DFT results

LDA predicts that As-site Sn (SnAs) in Ti2As (space group Pnma) (1 in 8) (remark: doubtful: it includes the strain energy of another functional's geometry) has a substitutional energy of 2.3 eV. r²SCAN predicts that Sn5SSe4(1 1 0) surface (space group I4/mmm) (11.8 Å film) has a calculated minimum direct energy gap of 0.857 eV. HSE06 gives GaCs6BAs4 (space group C2) a calculated Eg of 2.0 eV. HSE06 gives Ca-site Sb (SbCa) in brownmillerite Al2Ca2O5 (1 in 8) an a of 14.26 Å, a unit-cell edge length b of 5.458 Å, a length of lattice vector c of 5.312 Å, a doped-site bond distance d_avg, averaged over the 7 nearest neighbours of 2.560 Å and a per-atom volume change ΔV/V0 of 1.812 %. optB88-vdW predicts that SnPtRuSc(1 0 0) surface (space group I-4m2) (8.6 Å film) has an electronic density of states near the Fermi level (within about 0.2 eV) of 0.481 states/eV per atom. HISS+SOC gives Bi4Ni(1 0 0) surface (space group P4/nbm) (6.5 Å film) a vacuum work function of 4.0 eV. LDA predicts that a neutral In vacancy (VIn) (next to 3 As and 1 P) in Ga3In5P3As5 (space group Pmm2) (32-atom cell, from the pure elements) (remark: doubtful: it includes the strain energy of another functional's geometry) has a formation energy E_f of 3.6 eV. HSE12s predicts that Ba2SiO4(0 1 0) surface (space group P21/m) (5.7 Å film) (remark: doubtful: it includes the strain energy of another functional's geometry) has an E_surf of 0.5 J m⁻². MS1 predicts that TaTi2Si2 (space group P4/mbm) has an electronic density of states near the Fermi level (within about 0.2 eV) of 0.431 states/eV per atom. PBEsol gives a neutral In vacancy (VIn) (site 1 of 2) in In2CdS2Se2 (space group C2) (35-atom cell) a calculated maximum bandgap in the neighbourhood of the Fermi energy of 0.505 eV and a calculated energy of the lowest unoccupied state relative to the highest occupied state of 0.000 eV. In experiments on undoped In2CdS2Se2 (phase not stated), the band gap is 1.95 eV (298 K). r2SCAN+rVV10 predicts that a neutral Mg vacancy (site 2 of 2) in Mg4Ta3MnN8 (space group R-3m) (32-atom cell) has an electronic density of states near the Fermi level (within about 0.4 eV) of 0.179 states/eV per atom, a spin polarization near EF of 39.69 %, a M_tot per cell of 9.099 μB and a maximum local spin moment of 3.940 μB. LDA predicts that PdCaAs (space group Amm2) has an electronic density of states near the Fermi level (within about 0.4 eV) of 0.456 states/eV per atom. r²SCAN gives Cs-site K (KCs) in PtCs2F4Cl2 (space group I4/mmm) (1 in 8) an a of 6.985 Å, a length of lattice vector c of 8.247 Å, a doped-site bond distance d_avg, averaged over the 12 nearest neighbours of 3.251 Å and a per-atom volume change ΔV/V0 of -1.885 %. PBEsol gives Zr-site Hf (HfZr) in Zr2Ti3C2N3 (space group C2/m) (16.7% Hf) an electronic density of states near the Fermi level (within about 0.4 eV) of 0.313 states/eV per atom. HSE06 predicts that Rb substituting for K (14-fold site) in K3Sb2 (space group C2/c) (1 in 18) has an electronic density of states near the Fermi level (within about 0.4 eV) of 0.607 states/eV per atom. PET-OMAD-S (machine-learned potential) predicts that Ti4Hf3CN6 (space group R3m) has a C44 of 190.8 GPa and a Voigt-Reuss-Hill Poisson ratio ν_VRH of 0.239. HISS gives In4Ni4Ca3(0 0 1) surface (space group I-43m) (11.5 Å film) a vacuum work function of 4.1 eV. LDA gives CuAgLi4 (space group Amm2) an electronic density of states near the Fermi level (within about 0.4 eV) of 0.352 states/eV per atom. r2SCAN+D3(BJ) predicts that a two-dimensional structure of SnW2S4Se2 (space group Cm) (1 layer) (remark: doubtful) has an IP of 5.8 eV. HSE06 gives SnVBaF6 (space group P1) a calculated maximum bandgap in the neighbourhood of the Fermi energy of 2.540 eV, a calculated energy of the lowest unoccupied state relative to the highest occupied state of 2.540 eV and a maximum local spin moment of 2.348 μB. optB88-vdW gives Ga3PtSc2YGe2(0 1 0) surface (space group Amm2) (17.8 Å film) a vacuum work function of 3.6 eV. HISS predicts that Al-site As (AsAl) in Al2NiO4 spinel (25% As) has a M_tot per cell of 4 μB and a maximum local spin moment of 1.744 μB. HISS+SOC predicts that In5As3Sb2 (space group C2/m) has a calculated Eg of 0.0 eV. Experiment gives InAs0.6Sb0.4 (random alloy without CuPt ordering, F-43m) a band gap of 0.12 eV (film, 13 K, photoluminescence). HSE06 gives HgRbSbSe3 (space group P21/c) a calculated minimum direct energy gap of 2.236 eV.